Calculated properties

Compound	Symmetry	System	Functional	Remark	Result	measured
Cu11Ga3	Amm2	(001) surface	DFT (r2SCAN)	-	surface energy 1.31 J m-2	-
rhombohedral CaGa2Sb2(10-11) surface	R-3m, #166	-	DFT (r2SCAN)	-	work function φ 3.79 eV	-
monoclinic AsTe3Y3(001) surface	P21/m, #11	-	RPBE	on (001), O next to Y, H to Te and Y	RPBE activation energy for H2O dissociation from the gas phase 0.35 eV; dissociation barrier of adsorbed H2O (RPBE) 0.96 eV; E_TS for H2O dissociation in RPBE 0.348 eV; DFT-RPBE energy of side-by-side H2O dissociation products 0.18 eV	-
pyrite-type P2Pt	-	-	DFT (r2SCAN)	-	D_calc 9.10 g/cm³; formation energy with respect to competing phases -352 meV atom⁻¹; E_coh per atom 4.94 eV atom⁻¹	density = 9.01 g/cm³ (298 K)
HfMoTc	Imma	-	DFT (r2SCAN)	-	modulus of rigidity (G) 54 GPa; modulus of elasticity in tension 149 GPa	-
orthorhombic C5Sc4(201) surface	Pbam, #55	-	r2SCAN+rVV10	-	work function φ 2.97 eV	-
tetragonal CrO5P	P4/n, #85	-	r2SCAN+U+rVV10	-	incompressibility 55 GPa	-
monoclinic Ba2Li6Mg(201) surface	C2/m, #12	-	r2SCAN+rVV10	-	surface energy 0.48 J m-2	-
Sc4BSe3	Cmmm	-	r2SCAN+rVV10	-	magnetic moment per atom 0.00 μB per atom	-
rhombohedral H2IPr	R-3m, #166	-	hybrid DFT (HSE06)	4f levels left out	calculated direct band gap 2.69 eV; calculated energy gap including spin-orbit interaction 2.40 eV	-
orthorhombic C4Ta3Zr	Cmmm, #65	neutral C-site vacancy (V_C), C-rich	DFT (r2SCAN)	-	formation energy E_f 0.70 eV	-
cubic CaW53	Pm-3m, #221	non-spin-polarized	DFT (r2SCAN)	-	atomic volume 16.0 Å^3/atom	-
rhombohedral In2SSc2(10-14) surface	R-3m, #166	-	DFT (r2SCAN)	on (10−14), with the saddle 0.03 eV below the gas	activation barrier E_a for dissociative adsorption of NH3(g) calculated with the r2SCAN functional 0.00 eV	-
orthorhombic O8W3	Pbam, #55	-	r2SCAN+U+rVV10	-	D_calc 8.12 g/cm³; formation energy with respect to competing phases 26 meV atom⁻¹; DOS at E_F 0.07 per eV per atom	-
orthorhombic P2SSc3	Immm, #71	-	DFT-PBEsol	-	incompressibility 106 GPa	-
trigonal MgS3Y2	P-3m1, #164	-	hybrid DFT (HSE06)	-	calculated energy band gap 0.00 eV	-
seligmannite (AsCuPbS3)	-	-	r2SCAN+rVV10	-	atomic volume 22.5 Å^3/atom	volume = 22.49 Å³/atom (diffraction)
Os3PtAl4	Pmmm	(001) surface	DFT (r2SCAN)	-	surface energy 2.33 J m-2	-
tetragonal HgMg2Se3	P-4m2, #115	-	r2SCAN+rVV10	-	magnetic moment per atom 0.00 μB per atom	-
tetragonal SbSnTi4(001) surface	I4mm, #107	-	DFT (r2SCAN)	-	molecular H2O adsorption energy (DFT, r2SCAN) -0.80 eV	-
rhombohedral ClLa2N	R-3m, #166	-	DFT (r2SCAN)	-	atomic volume 22.0 Å^3/atom	-
BeCdGe2As4	I-4	interstitial F	the study of a defect (r2SCAN, against HSE06's band edges)	-	formation energy of the defect with the Fermi level at mid-gap, under growth conditions that favour it 2.28 eV; midgap interstitial formation energy E_form relative to the elemental phase -2.58 eV	-
triclinic Ag4CuIr3O32S8	P-1, #2	-	DFT (r2SCAN)	-	D_calc 5.07 g/cm³; formation energy with respect to competing phases 3 meV atom⁻¹; E_coh per atom 4.25 eV atom⁻¹; DOS at E_F 0.18 per eV per atom	-
orthorhombic CHfTa(011) surface	Pnma, #62	-	DFT (r2SCAN)	-	surface energy 2.59 J m-2	-